Crystal  Symmetry  Case  Functional  Remark  Result  measured
rhombohedral ordered Hg0.4Cd0.6Se0.6Te0.4  R3m  -  Stillinger-Weber (force field)  -  volume 30 Å³ per atom  -
LaZr2Pd2  I4/mmm  -  HSE  -  density of states within about 0.2 eV of the Fermi level 0.595 states/eV per atom  -
K2O  P42/mnm  -  GGA-PBEsol  -  electron effective mass 0.37 electron masses  -
hexagonal ZnSe (zinc selenide)  P63/mmc  -  r²SCAN  -  density of states within about 0.2 eV of the Fermi level 0.077 states/eV per atom; energy relative to the P63mc (form 1) structure 331.0 meV/atom  -
trigonal Sc4Sb2GeP  P-3m1  -  GGA-PBEsol  -  bulk modulus 81 GPa  -
triclinic C4H10S  P1  -  r2SCAN+D3(BJ)  -  hole mass (harmonic mean over directions) 3.699 m_e  -
trigonal AlSiO3  P-31m  (0001)-plane biaxial strain: +1.5%  G0W0+BSE  -  binding energy of the lowest direct exciton 0.877 eV; energy of the lowest bright exciton 7.139 eV; refractive index at 589 nm with excitons 1.736  -
IrCu2Al4  Cmmm  at 4.5 GPa  AM05  -  density of states within about 0.2 eV of the Fermi level 0.242 states/eV per atom  -
hexagonal Au5In  P-62m  -  DFT-LDA  -  volume 17 Å³ per atom  -
cubic Pb3ZnS4  P-43m  -  HSEsol  -  calculated smallest direct gap 1.802 eV; median energy of the optical transitions 4.925 eV  -
rhombohedral perovskite lanthanum chromite  -  (10-10)-plane biaxial strain: -1.5%  mBJ  -  largest spin moment on one atom 2.630 μB  unstrained LaCrO3 (perovskite, Pnma): ordered moment = 2.8 μB (for Cr)
cubic MgNbNi2  Fm-3m  -  RPA@PBEsol  doubtful: it includes the strain energy of another functional's geometry  formation energy -0.1 eV per atom  -
rhombohedral Mg3Sc2O6  R3m  -  MACE-MPA-0 (machine-learned potential)  -  elastic constant C44 47.62 GPa; Poisson's ratio (Hill average) 0.328; longitudinal speed of sound in a polycrystal 7.716 km/s; transverse speed of sound in a polycrystal 3.905 km/s; elastic Debye temperature 561.8 K  -
orthorhombic ordered PbS0.2Se0.8  Immm  -  SevenNet-0 (machine-learned potential)  -  lowest optical phonon at the zone centre (negative if imaginary) -52.02 cm⁻¹  -
tetragonal Pb4MgSe2Te3  I4mm  -  r2SCAN+rVV10  -  calculated smallest direct gap 0.739 eV  -
HgBr  I4/mmm  -  HLE17  -  hole mass (harmonic mean over directions) 1.469 m_e  -
ScPb2TaO6  P4/mcc  -  r²SCAN  -  electron effective mass 0.30 electron masses  -
rhombohedral Cd7STe6  R3m  biaxially strained by +1% in the (0001) plane, cell otherwise fixed  Stillinger-Weber (force field)  -  energy relative to the unstrained cell 2.141 meV/atom; mean in-plane stress, positive in tension 1.043 GPa  -
WCoNi2Al4  P4/mmm  -  MS-B86bl  -  volume 13 Å³ per atom  -
Ruddlesden-Popper Sr2TiO4  I4/mmm  +1% biaxial strain in the (001) plane  DFT-LDA  -  calculated band gap 1.9 eV  Sr2TiO4 (I4/mmm): optical gap = 3.46 eV (from a Tauc plot for an indirect gap, at an unstated temperature, by diffuse reflectance, on a powder)
rhombohedral AsCl3 (arsenic trichloride)  R-3  -  r2SCAN+D3(BJ)  without LO-TO splitting  highest zone-center phonon 394 cm⁻¹  -
monoclinic ZrPtS4  P2/m  under uniaxial strain of -0.5% in the [001] direction  GW (G0W0 from HSE06)  -  calculated smallest direct gap 2.152 eV  -
orthorhombic MnMo5  Cmmm  -  GGA-PBEsol  not the ground state  longitudinal speed of sound in a polycrystal 6.069 km/s; transverse speed of sound in a polycrystal 3.314 km/s; elastic Debye temperature 449.8 K  -
KTaO3  Pm-3m  -  mTASK  -  calculated smallest direct gap 3.889 eV  smallest direct gap = 4.15 eV (295 K, spectroscopic ellipsometry)
rhombohedral SmAuO2  R-3m  -  SCAN+rVV10  doubtful: it includes the strain energy of another functional's geometry  formation energy -2.3 eV per atom  -
Ag2FeSnS4  Fmm2  -2% biaxial strain in the (001) plane  SevenNet-0 (machine-learned potential)  -  volume 23 Å³ per atom  unstrained Ag2FeSnS4 (I-42m): volume = 22.57 Å³/atom (diffraction)
tetragonal Sc6TiV3Ag2  I4mm  -  GGA-PBEsol  not the ground state; doubtful  formation energy 0.1 eV per atom  -
tetragonal Mn2AgSnTe4  I-42m  cell parameters taken from Mn2AgSnSe4  v2-sregTM  -  density of states within about 0.2 eV of the Fermi level 0.401 states/eV per atom; largest spin moment on one atom 3.715 μB  -
tetragonal Sr2ZrSnO6  P4/mmm  -  GW (G0W0 from HSE06)  -  calculated band gap 5.1 eV  -
orthorhombic ordered ZnGeP0.5As1.5  Amm2  -  r²SCAN  -  volume 22 Å³ per atom  -
BiAlH6  Fm-3m  -  GGA-PBEsol  -  volume 14 Å³ per atom  -
tetragonal Mn3Co4Pd  P-4m2  -  rev-vdW-DF2  -  density of states within about 0.2 eV of the Fermi level 1.929 states/eV per atom; spin polarisation near the Fermi level 7.68 %; largest spin moment on one atom 3.379 μB  -